Computed values

compound	space group	system	theory	volume [Å³/atom]	experiment
Hf₂MoPt intermetallic	Fm-3m, cubic	-	DFT-PBEsol	17.3	-
NaBe₄As₃ (sodium beryllium arsenide)	R-3m, rhombohedral	-	optB86b-vdW	16.1	-
MoTi	Pm-3m	-	DFT (LDA)	14.8	-
Ca2TiGeO6	Fm-3m	-	rigid-ion Morse (force field)	10.9	-
CsKHgF₆ (cesium potassium mercury fluoride)	P3m1, trigonal	-	PET-MAD-S 1.6 (machine-learned potential)	17.5	-
GeTiO₄	C222₁, orthorhombic	-	DFT-PBEsol	20.8	-
ordered Ba₀.₅Sr₀.₅SnSe₃	Amm2, orthorhombic	-	DFT-PBEsol	26.0	-
Y₂Co₃Al intermetallic	R-3m, rhombohedral	-	r²SCAN+rVV10	15.6	-
ordered AlAs₀.₅Sb₀.₅	R3m, rhombohedral	-	MACE-MPA-0 (machine-learned potential)	26.4	-
Ca₄CuZn intermetallic	P4/mmm, tetragonal	-	DFT-r2SCAN	29.3	-
2H-stannic sulfide	P-3m1, trigonal	biaxial ε_∥ = +0.8%, (10-10) plane	r²SCAN+D3(BJ)	23.3	-
Ba₃SiS₄O	R3m, rhombohedral	-	PBEsol+U	27.0	-
YLaO3	R32	-	DFT-PBEsol	15.7	-
BeHg₃TeS₃	R3m, rhombohedral	-0.8% [1-100] uniaxial strain	MACE-MPA-0 (machine-learned potential)	25.5	-
chalcopyrite silver gallium diselenide	I-42d, tetragonal	at a pressure of 6 GPa	DFT-HSE06	23.0	AgGaSe2 (I-42d) at ambient pressure: volume = 24.26 Å³/atom (diffraction)
Ga₂Al₄AsSb₅	P3m1, trigonal	-	mBEEF	28.1	-
Pb₃SnSe₃S	Cm, monoclinic	-	r²SCAN+rVV10	27.7	-
GaAl₃BP₅	R3m, rhombohedral	biaxial ε_∥ = -1%, (0001) plane	DFT-r2SCAN	18.5	-
GeSe	I4/mmm	at 2 GPa	optB88-vdW	23.3	GeSe (Pnma) at ambient pressure: volume = 22.57 Å³/atom (diffraction)
HfSnO4	Cmmm	-4.5% biaxial strain in the (001) plane	PET-OMAD-S (machine-learned potential)	11.6	-
SrRh₂Sn₂ intermetallic	Fmmm, orthorhombic	-	r²SCAN+rVV10	22.4	-
MgHfN₂ (magnesium hafnium nitride)	I4₁/amd, tetragonal	-	LAK	11.2	-
Ag2SiS3	Cc	-	MS0	21.3	-
MnIr₂Ga intermetallic	P4/mmm, tetragonal	-	DFT-r2SCAN	13.8	-
Sr₂Cr₃As₂O₂	I-4m2, tetragonal	biaxial ε_∥ = -3%, (001) plane	HSEsol	16.3	-
Bi2O2Te	I4/mmm	-1.6% biaxial strain in the (001) plane	TPSS	20.0	-
K₂TlVSe₄ (potassium thallium vanadium selenide)	I-42m, tetragonal	-2% [001] uniaxial strain	PET-OMat-S+D3(BJ) (machine-learned potential)	28.9	-
Sb₂Se₂Te	R3m, rhombohedral	-2.4% [1-100] uniaxial strain	HSE06+D3(BJ)	26.6	unstrained Sb2Se2Te (R3m): volume = 28.79 Å³/atom (diffraction)
GaAl2PAs2	I-4m2	-	GFN1-xTB (tight binding)	22.2	-
Ta₂NbPt intermetallic	P4/mmm, tetragonal	-	vdW-DF-cx	16.9	-
ordered Cd₀.₄Zn₀.₆Se	I-4m2, tetragonal	-	DFT-r2SCAN	25.0	-
Ta₇In intermetallic	Fm-3m, cubic	-	MS-B86bl	18.3	-